First-principles data

In experiments on CaSnO3 (Pm-3m), the volume is 10.97 Å³/atom (diffraction). According to DFT (LDA), CaSnO$_{3}$ in P4/mbm has a volume per atom of 12.1 Å^3/atom.